Q: What does PET-OMat-S+D3(BJ) (machine-learned potential) give for Zn$_2$GeHfO$_6$ [R3, No. 146] (+0.8% biaxial strain in the (0001) plane)?
A: The volume is 10.9 Å³ per atom.

Q: What does MACE-MPA-0 (machine-learned potential) give for HfZrWN$_3$ [P3m1, No. 156]?
A: The volume is 11.5 Å³ per atom.

Q: What does SevenNet-0 (machine-learned potential) give for Ag (elemental silver)?
A: The volume is 18.1 Å³ per atom.
Measurements on it find a volume of 17.05 Å³/atom (293 K, diffraction).

Task: estimate the r2SCAN meta-GGA result for AuSn$_8$Sb [C222, No. 21] (-0.8% biaxial strain in the (001) plane).
Answer: volume 27.4 Å³ per atom

Task: estimate the DFT (PBE) result for ordered Cd$_{0.5}$Zn$_{0.5}$WO$_4$ [P2, No. 3] (-1.2% uniaxial strain along [100]).
Answer: volume 12.3 Å³ per atom

Q: What does DFT (PBE) give for Co$_6$CuSn$_4$ [R$\bar{3}$m, No. 166]?
A: The volume is 14.9 Å³ per atom.

Q: What does rev-vdW-DF2 give for Mo$_3$SnSe$_8$ [Pmm2, No. 25]?
A: The volume is 22.0 Å³ per atom.

Task: estimate the PBE+D3(BJ) result for ScB$_7$N$_8$ [P$\bar{6}$m2, No. 187].
Answer: volume 9.9 Å³ per atom

Task: estimate the DFT (PBEsol) result for Pb$_4$C$_3$Ge [P$\bar{4}$m2, No. 115] (+2% biaxial strain in the (001) plane).
Answer: volume 21.8 Å³ per atom

Q: What does PET-OMat-S (machine-learned potential) give for ordered Si$_{0.5}$Ge$_{0.125}$Sn$_{0.375}$ [P2, No. 3]?
A: The volume is 26.2 Å³ per atom.

Q: What does PBE+rVV10L give for ordered PdSi$_{0.25}$Ge$_{0.75}$ [I4mm, No. 107] (-2.4% uniaxial strain along [100])?
A: The volume is 15.4 Å³ per atom.

Q: What does MS2 give for ordered Sn$_{0.25}$Ge$_{0.5}$Si$_{0.25}$O$_2$ [C2/m, No. 12] (-0.5% biaxial strain in the (001) plane)?
A: The volume is 9.6 Å³ per atom.

Q: What does DFT (PBEsol) give for LiAuF$_6$ (lithium hexafluoroaurate) [R$\bar{3}$, No. 148] (+0.8% biaxial strain in the (0001) plane)?
A: The volume is 12.8 Å³ per atom.

Task: estimate the PET-OMAD-S (machine-learned potential) result for ordered Mg$_{0.5}$Zn$_{0.5}$O [Cm, No. 8] (-0.75% uniaxial strain along [100]).
Answer: volume 11.8 Å³ per atom

Task: estimate the MACE-MPA-0+D3(BJ) (machine-learned potential) result for MgCd$_2$SnO$_4$ [Amm2, No. 38] (-2% uniaxial strain along [010]) (remark: doubtful: it relaxed to a cell whose proportions differ from the given one's by over 8%).
Answer: volume 14.5 Å³ per atom

Task: estimate the DFT (PBEsol) result for BeZnSeTe [P3m1].
Answer: volume 22.3 Å³ per atom